Simulation summary

MgSnN2 (R3m) by DFT (PBEsol) → volume per atom 14.1 Å3/atom
Ti2AlCuO6 (#146), biaxially strained by +1.2% in the (0001) plane by DFT (PBEsol) (remark: doubtful) → static εr 29.7
ZnHgMgO3 (#156) by MACE-MPA-0 (machine-learned potential) → K0 95 GPa
SnAu6Sb (#25) by rev-vdW-DF2 → volume per atom 20.3 Å3/atom
SnLi4S3O (#36) by DFT (PBE) → conduction-band effective mass 0.53 m_0
PbTiSr2O6 (#123) by DFT (PBE) → lattice constant a 4.129 Å, lattice constant c 8.208 Å, density ρ 6.247 g/cm3, nearest-neighbor distance averaged over all atoms 2.164 Å
wurtzite AlN (P63mc) by DFT (PBE) (remark: without LO-TO splitting) → maximum zone-center phonon frequency (no LO-TO splitting) 705 1/cm [measured: AlN (F-43m): highest zone-centre phonon = 646 cm⁻¹ (film, infrared spectroscopic ellipsometry)]
SnAgLa3S7 (#173) by MACE-MPA-0 (machine-learned potential) → volume per atom 24.1 Å3/atom